GGA-PBE predicts that trigonal Ta2TiCo9 in P-3m1 ([0001] axis strained uniaxially by +1.2%) has a mean density of states in a window of roughly ±0.4 eV centred on EF of 1.213 states/eV per atom, an energy difference ΔE with respect to the unstrained lattice of 2.068 meV/atom and a uniaxial stress (+ tensile, − compressive) of 4.777 GPa.
PBE+D3(BJ) predicts that rhombohedral GeCrTe3 in R-3 ((0001) plane strained biaxially by +2%, remaining dimensions unchanged) has a net spin moment of 0.60 Bohr magnetons per atom. Experiment gives GeCrTe3 (R-3) a net moment of 0.6 μB/atom (roughly, at 2 K, by SQUID magnetometry, on a single crystal).